| Compound | Space group | System | experiment | Method | Remark | Result |
|---|---|---|---|---|---|---|
| GeSi9 | I-4 | - | - | GLLB-SC | doubtful | CBM effective mass 0.27 m0 |
| Na2TaNbO6 | R3 | - | - | GGA-PBE | - | ΔEf -2.60 eV atom⁻¹ |
| PbZrO3 | Pnma, No. 62 | - | - | GGA-PBEsol | - | calculated energy gap 2.60 eV |
| anti-NiAs-type NbN | - | - | NbN (phase not stated): formation enthalpy = -59 kcal/mol, or -1.28 eV/atom (298 K) | GGA-PBE | - | ΔEf -1.16 eV atom⁻¹ |
| PbZnSnSe4 | I-4 | +2% uniaxial strain along [001], other dimensions held | - | HSE06@PBE | - | calculated minimum direct band gap 1.798 eV |
| Li2NiW2O8 | P-1, No. 2 | biaxial ε∥ = +2%, (010) plane | - | PET-OMat-S (machine-learned potential) | - | ΔE vs. the undeformed cell 5.735 meV/atom; average of the two in-plane principal stresses (tension taken as positive) 4.129 GPa |
| Rh5B4 | P63/mmc, No. 194 | external pressure of 2 GPa | - | AM05 | - | DOS near EF (about ±0.4 eV) 0.326 states/eV per atom |
| ordered Cd0.2Mg0.8S0.8Te0.2 | R3m, No. 160 | +2% biaxial strain in (0001), no Poisson relaxation | - | GGA-PBE | - | ΔE vs. the undeformed cell 6.708 meV/atom; average of the two in-plane principal stresses (tension taken as positive) 2.120 GPa |
| Zn2Mn3O5 | I4/mmm, No. 139 | - | - | GGA-PBEsol | - | calculated energy gap 0.00 eV |
| LaZn | Pm-3m, No. 221 | - | - | r²SCAN | without LO-TO splitting | highest phonon wavenumber at q = 0 (without LO–TO splitting) 117 cm⁻¹ |
| ordered Cd0.5Hg0.5S | R3m, No. 160 | - | - | PET-MAD-S 1.6 (machine-learned potential) | - | V/N 25.8 Å³/atom |
| AgCuO | Cmme, No. 67 | [001] axis strained uniaxially by +3.6% | - | rSCAN | - | calculated minimum direct band gap 0.458 eV |
| L10 PtZn | - | +2% biaxial strain in (001), no Poisson relaxation | - | LDA | without LO-TO splitting | highest phonon wavenumber at q = 0 (without LO–TO splitting) 191 cm⁻¹ |
| TiO2 | P3121, No. 152 | [0001] axis strained uniaxially by +0.75% | unstrained TiO2 (P42/mnm): volume = 10.41 Å³/atom (diffraction) | GGA-PBE | - | V/N 20.1 Å³/atom |
| TiGeSi | Fdd2, No. 43 | sheared by +2.4% between the [100] and [001] axes | - | LDA | - | DOS near EF (about ±0.2 eV) 0.355 states/eV per atom; ΔE vs. the undeformed cell 2.922 meV/atom; shear stress σs 2.735 GPa |
| MoPtNi | Imm2, No. 44 | - | - | RPBE | - | ΔEf -0.24 eV atom⁻¹ |
| InF3 | R-3c, No. 167 | - | density = 4.39 g/cm³ (hexagonal, 298 K), a = 5.419, c = 14.43 Å (VF3 type) | GGA-PBE | - | theoretical density 4.403 g/cm3; mean nearest-neighbour distance 2.106 Å; a 5.540 Å; c-axis length 14.63 Å; average nearest-neighbor distance at the 6-coordinate In site 2.106 Å |
| CoGe2 | Cmce, No. 64 | external pressure of 2 GPa | - | LDA | - | DOS near EF (about ±0.4 eV) 0.392 states/eV per atom |
| GaSb | - | two-dimensional structure | - | r2SCAN+D4 | doubtful | E_vac − EF 5.18 eV |
| rock-salt MgS | - | biaxial ε∥ = +2.25%, (111) plane | unstrained MgS (rock salt, Fm-3m): static permittivity = 11 | PBE+D3(BJ) | - | static dielectric constant κ 15.6 |
| Li2SrSnS4 | I-42m, No. 121 | [100] axis strained uniaxially by +1.2% | unstrained Li2SrSnS4 (tetragonal, I-42m): band gap = 3.1 eV | HSE06@PBE | - | calculated energy gap 3.55 eV |
| Fe2MnNiB2 | Fmm2 | - | - | PET-OMat-S (machine-learned potential) | - | bulk modulus B0 224 GPa |
| BaSc2HfO6 | I-42m | - | - | GGA-PBEsol | - | theoretical density 6.593 g/cm3; mean nearest-neighbour distance 2.126 Å; a 5.580 Å; c-axis length 8.117 Å; average nearest-neighbor distance at the 6-coordinate Sc site 2.091 Å |
| ScIn2AlO6 | R3, No. 146 | [1-100] axis strained uniaxially by +3% | - | SevenNet-l3i5+D3(BJ) (machine-learned potential) | - | V/N 11.5 Å³/atom |